Calculated properties

formula	space group	system	theory	calculated smallest direct gap [eV]	experiment
Pb2ScNbO6	Fm-3m	on the lattice of Pb2AlNbO6	HISS	4.156	unstrained Pb2ScNbO6 (alloy, Pm-3m): band gap = 3.2 eV (optical absorption edge)
CdInGaSe2Te2	C2	+2.4% uniaxial strain along [001]	HSE	1.750	-
RuTaAs	F$\bar{4}$3m	-	r²SCAN	1.346	-
In$_{2}$SrP$_{2}$	P6$_{3}$/mmc	-	HSE	0.967	-
B$_{3}$NP$_{2}$	Imm2	-	HSE	1.981	-
InLiO$_{2}$	P3m1	-	r²SCAN	3.098	-
SnPb$_{3}$S$_{2}$Se$_{2}$	Cmmm	-	PBE0+SOC	0.279	-
NbKO$_{3}$	R$\bar{3}$	-	DD-r2SCANH	6.942	-
Bi$_{3}$AuCu$_{2}$Sr$_{6}$	Immm	-	HSE	0.355	-
InSrClBr$_{2}$	P2$_{1}$/m	(001)-plane biaxial strain: +1.2%	HSE	3.768	-
AlGaCu$_{2}$O$_{4}$	P$\bar{6}$m2	-	HISS	4.494	-
ZnHg$_{3}$S$_{2}$Te$_{2}$	Pmm2	(001)-plane biaxial strain: +1.2%	HSE	0.263	-